Computed values

crystal & symmetry & system & method & remark & result & experimental value \\
\hline
I4/mmm K2HgO2(001) on I4/mmm Rb2HgO2(101), fit 2 & - & - & r²SCAN+rVV10 with HSE06 band edges & - & valence offset (film less substrate) 0.109 eV; conduction offset (film less substrate) 0.00326 eV & - \\
Li2Te(111) (Fm-3m) on top of ZnSe(111)A (F-43m), lattice match 2 & - & - & r²SCAN+rVV10 with HSE06 band edges & - & valence offset (film less substrate) -0.211 eV; conduction offset (film less substrate) 0.367 eV & - \\
silicon(IV) oxide & I-42d & - & DFT (r2SCAN) & - & computed band gap 6.5 eV & SiO2 (phase not stated): band gap = 9.0 eV (indirect) \\
Fm-3m ZrN(100) on P42/mnm MoO2(100), fit 2 & - & - & r²SCAN+rVV10 & - & work of separation 2.15 J/m²; shortest distance across 2.01 Å; contact potential -4.06 eV & - \\
Mn2Fe3Si & R-3m & - & DFT (r2SCAN) & - & density 6.67 g/cm³; energy above competing phases 49 meV/atom; cohesive energy 4.32 eV/atom; states at Fermi level 0.48 per eV per atom & - \\
1L ZrSe2 supported on TaS2 & - & - & r²SCAN+rVV10 with HSE06 band edges & this method failed a lab check: a barrier's change between two contacts, against spectra & electron barrier 0.985 eV; hole barrier 0.0572 eV & - \\
Pt(110) (Fm-3m) on a Li2Te(110) (Fm-3m) substrate, lattice match 3 & - & - & r²SCAN+rVV10 with HSE06 band edges & this method failed a lab check: a barrier's change between two metals on one substrate & electron barrier 1.46 eV; hole barrier 1.46 eV & - \\
GeSn (Sn content 12.5%)/SiSn (Sn content 12.5%) heterojunction on Ge0.9Sn0.1(001) & - & - & HSE06 + SOC & - & electron barrier from the first layer into the second -0.335 eV; hole barrier from the first layer into the second 0.444 eV; computed first layer's gap 0.280 eV; computed second layer's gap 0.389 eV & - \\
AlN(10-10) (P6_3mc)/ScN(100) (Fm-3m) junction & - & - & r²SCAN+rVV10 & - & work of separation 1.59 J/m²; shortest distance across 2.01 Å; interface dipole 0.921 eV & - \\
Hf6PtAlSb & P-6 & - & DFT (r2SCAN) & - & computed band gap 0.0 eV & - \\
Rh(001)/ZrSiO4(100) & - & - & r²SCAN+rVV10 & - & spacing 1.90 Å & - \\
TiO2(100) (P4_2/mnm)/NiF2(100) (P4_2/mnm) junction & - & - & r²SCAN+rVV10 & - & work of separation 2.27 J/m²; shortest distance across 1.97 Å; interface dipole -0.534 eV & - \\
P41212 SiO2(100) on Pnma P2O5(100) & - & - & r²SCAN+rVV10 with HSE06 band edges & - & valence offset (film less substrate) -2.41 eV; conduction offset (film less substrate) -2.46 eV & - \\
(Li,Tm)O_x-inserted amorphous SiO2/HfO2 (inserted cations: 50% Li, 50% Tm) & - & - & DFT (r2SCAN) & a learned potential made the glass & threshold shift -0.656 V; added thickness 1.71 Å; energy per cation from its crystalline oxide -0.299 eV & - \\
V3CAs & Cmcm & compare: mixture & DFT (PBEsol) & - & volume in PBEsol 11.73 Å³ per atom; formation energy in PBEsol -0.596 eV per atom & volume = 12.21 Å³/atom (diffraction) \\
Si0.25Ge0.75/Si0.90625Ge0.09375 on Si0.75Ge0.25(001) & - & - & HSE06 + SOC & - & electron barrier from the first layer into the second -0.356 eV; hole barrier from the first layer into the second 0.614 eV; computed first layer's gap 0.728 eV; computed second layer's gap 0.986 eV & - \\